| Formula | Space group | System | measured | Theory | Remark | Result |
|---|---|---|---|---|---|---|
| AlMgBa | I4/mmm, tetragonal | uniaxial ε_[110] = +2%, ε$_⊥$ = 0 | - | PET-OMAD-S (machine-learned potential) | without LO-TO splitting | top zone-centre optical mode 284 cm⁻¹ |
| Be$_5$MgS$_2$Te$_4$ | P3m1, trigonal | uniaxial strain ε = -1.5% along [0001] | - | CHGNet 0.3.0+D3(BJ) (machine-learned potential) | without LO-TO splitting | top zone-centre optical mode 670 cm⁻¹ |
| In$_2$Ga$_4$AsP$_3$Bi$_2$ | C2, monoclinic | - | - | r²SCAN+rVV10 | - | density of states N(E) averaged over approximately E$_F$ ± 0.4 eV 0.075 states/eV per atom |
| LaNa$_2$KI$_6$ | R3, rhombohedral | - | - | HSE06 | - | calculated minimum direct band gap 4.631 eV |
| CuInGeS4 | I-4 | +2% biaxial strain in the (100) plane | - | PBEsol | - | calculated minimum direct band gap 1.030 eV |
| tetragonal zircon VBiO$_4$ | - | +1.5% (001) biaxial strain | unstrained VBiO4 (I41/amd): highest zone-centre phonon 858 cm⁻¹ (Raman) | HSE06 | without LO-TO splitting | top zone-centre optical mode 893 cm⁻¹ |
| KCuCl2 | I-42d | - | - | rev-vdW-DF2 | doubtful: it relaxed to a cell whose proportions differ from the given one's by over 8% | cell volume per atom 23.9 Å³/atom |
| Cu$_2$GeTe$_3$ | P31m, trigonal | - | - | HSE12s | - | density of states N(E) averaged over approximately E$_F$ ± 0.4 eV 0.342 states/eV per atom |
| SnZnBr$_6$ | R-3, rhombohedral | - | - | PBEsol | - | cell volume per atom 27.3 Å³/atom |
| CaSr$_2$BN$_3$ | P4/mmm, tetragonal | - | - | HSE06 | - | calculated bandgap 1.64 eV |
| SnV$_2$TiS$_8$ | P2/m, monoclinic | - | - | rVV10 | - | density of states N(E) averaged over approximately E$_F$ ± 0.4 eV 0.542 states/eV per atom; degree of spin polarisation around E$_F$ 62.66 %; Hill shear modulus 24.16 GPa; E$_{VRH}$ 60.98 GPa; maximum site-projected spin moment 1.050 Bohr magnetons; isotropic Poisson ratio (VRH) 0.262 |
| Sn$_3$CoFeSi | C2, monoclinic | - | - | PET-OMat-S (machine-learned potential) | - | Hill shear modulus 55.99 GPa; E$_{VRH}$ 142.3 GPa; frequency of the highest optical mode at Γ in the computed cell 255.7 cm⁻¹; formation energy referenced to the I422 phases of FeCoSn$_4$ and FeCoSi$_4$ 123.2 meV per atom; isotropic Poisson ratio (VRH) 0.271; longitudinal sound velocity v$_l$ (polycrystalline) 4.696 km s⁻¹ |
| SnGeSi$_2$O$_8$ | P2/m, monoclinic | - | - | LDA | - | CBM effective mass 0.34 m₀ |
| AuAgBeSiS$_4$ | I-4, tetragonal | - | - | HSE06 | - | calculated bandgap 2.82 eV |
| In$_2$GaRbCl$_6$ | R3, rhombohedral | in the unit cell of RbScIn$_2$Cl$_6$ | - | PBEsol | - | calculated minimum direct band gap 2.780 eV |
| LaTi2Si4 | I4/mmm | - | - | PBEsol | - | cell volume per atom 16.7 Å³/atom |
| Cd$_4$MgSe$_5$ | R3m, rhombohedral | +2.4% (0001) biaxial strain | - | HSE06 | - | unit-cell edge length a 4.423 Å; c 51.82 Å; calculated density 4.929 g/cm3; average nearest-neighbour interatomic distance 2.648 Å; d$_{min}$(Se–first shell) 2.580 Å; largest Se–ligand distance in the first coordination shell 2.687 Å |
| Si$_2$Ge$_3$C | Imm2, orthorhombic | under +0.75% shear between [010] and [100] | - | PBEsol+SOC | - | density of states N(E) averaged over approximately E$_F$ ± 0.2 eV 0.044 states/eV per atom |
| Li$_4$Rb$_2$KCsTe$_4$ | I4mm, tetragonal | - | - | r²SCAN | - | static k value 8.3 |
| BiPtLaO$_6$ | P312, trigonal | - | - | LDA | - | static k value 15.2 |
| WC-type NbN | P-6m2 | -1% uniaxial strain along [11-20] | - | PBEsol | without LO-TO splitting | top zone-centre optical mode 550 cm⁻¹ |
| SrO$_2$ | Cmcm, orthorhombic | - | SrO2 (I4/mmm): volume 13.76 Å³/atom (diffraction) | HSE06 | - | cell volume per atom 17.4 Å³/atom |
| InScN$_2$ | Amm2, orthorhombic | - | - | PBEsol | - | cell volume per atom 11.9 Å³/atom |
| Rh$_2$Pd | I4/mmm, tetragonal | - | - | PBEsol | - | bulk modulus K 258 GPa |
| AuPd$_4$ | Immm, orthorhombic | +1.5% (010) biaxial strain | - | HSEsol | - | cell volume per atom 15.0 Å³/atom |
| NbTl$_2$CsSe$_4$ | I-42m, tetragonal | - | - | PET-MAD-S 1.6 (machine-learned potential) | - | lowest zone-center optical phonon frequency (negative if imaginary) 25.35 cm⁻¹ |
| YLa$_3$O | Pm-3m, cubic | at 0.5 gigapascals | - | PBEsol | - | cell volume per atom 26.2 Å³/atom |
| CrAuO$_2$ | R-3m, rhombohedral | - | - | SevenNet-0 (machine-learned potential) | not the ground state | lowest zone-center optical phonon frequency (negative if imaginary) 93.48 cm⁻¹ |
| Cs2CaCd2S4 | C2/m | +1.2% uniaxial strain along [100] | - | PBEsol | - | static k value 12.2 |
| HfTaW | Imma | - | - | PBEsol | - | cell volume per atom 18.6 Å³/atom |
| Li$_3$F$_2$Cl | P-3m1, trigonal | - | - | PBEsol | doubtful | hole effective mass (harmonic mean over directions) 0.803 m₀ |
| Y2Co2RhGe | C2/m | - | - | HSE06 | - | bulk modulus K 134 GPa |